First-principles data

Compound  Symmetry  Case  Functional  Cell volume per atom [A^3/atom]  lab value
ZnLaSn  I4/mmm  -  DFT (r2SCAN)  26  -
SrP3  C2/m  -  hybrid DFT (HSE06)  22  -
SnPbGe10  Cm  -  GFN1-xTB (tight binding)  26  -
ordered Ba0.5Ca0.5AgP  P-3m1, no. 164  -  PET-OMAD-S (machine-learned potential)  22  -
Ag2CuSbTe4  I-42m, no. 121  -  DFT (LDA)  30  -
SrPd2Pt2Ag  Imm2  -  HSEsol  18  -
NaIn3P2Te2  P-4m2  -1% biaxial strain in the (001) plane  DFT (r2SCAN)  31  -
Ba2SrCu6Al3  C2/m  -  hybrid DFT (HSE06)  23  -
Y2ZrAs3  I4/mmm  -  N12  22  -
ordered Sn0.5Ge0.5O2  I-4m2, no. 119  at a pressure of 15 GPa  DFT (r2SCAN)  11  -
MoTaNbC3  P4mm, no. 99  -  DFT-PBEsol  11  -
Ba2Ir2RhAuB4  C222, no. 21  -  DFT-PBEsol  17  -
ordered Cs1.5Rb0.5PdH4  P-4, no. 81  -  MACE-MPA-0 (machine-learned potential)  24  -
Sc4Co  I4/m, no. 87  +0.5% equibiaxial strain in (100)  MACE-MPA-0 (machine-learned potential)  21  -
LiNbO3-type ZnGeO3  R3c, no. 161  +2% [11-20] uniaxial strain  DFT-PBEsol  10  -
Ba2Cd2Au4ZnAg  C222, no. 21  -  hybrid DFT (HSE06)  25  -
BaPb2SnTe4  P2/m, no. 10  -  optPBE-vdW  38  -
ZnAl2SnN4  Pm, no. 6  -  PET-MAD-S 1.6+D3(BJ) (machine-learned potential)  12  -
CuC4N2H4Cl2  C2/m, no. 12  -  vdW-DF2  12  volume 11.75 Å³/atom (295 K, diffraction)
ScAg2Zn  Fm-3m  -  HISS  18  -
Pb2FeWO6  Fm-3m, no. 225  -  DFT (r2SCAN)  13  -
TaCoNi2  Fmmm, no. 69  -  DFT (r2SCAN)  12  -
ordered GaP0.6Sb0.4  I-4m2, no. 119  -  r²SCAN+D4  23  -
ordered Mg0.25Zn0.75S0.25Te0.5Se0.25  Pmm2, no. 25  -  DFT-PBEsol  25  -
TaMo8  I4/mmm, no. 139  at a pressure of 3 GPa  MACE-MPA-0 (machine-learned potential)  16  -
Pd4Ag3Au  R-3m, no. 166  -  SevenNet-l3i5 (machine-learned potential)  17  -
In7N2P4As  R3m, no. 160  -  hybrid DFT (HSE06)  23  -
2H-BaNiO3  P63/mmc  -1% uniaxial strain along [0001]  OFR2  13  unstrained BaNiO3 (P63/mmc): volume 13.20 Å³/atom (diffraction)
La2MgZnN  P4/mmm, no. 123  at a pressure of 4.5 GPa  SevenNet-l3i5 (machine-learned potential)  21  -
Ga4N3As  P3m1  +3% biaxial strain in the (10-10) plane  r²SCAN+D3(BJ)-ATM  14  -
Sn2Ge4SeTe5  P3m1, no. 156  -  DFT (r2SCAN)  29  -
HfAg5  P4/mmm, no. 123  -1% equibiaxial strain in (001)  optB88-vdW  19  -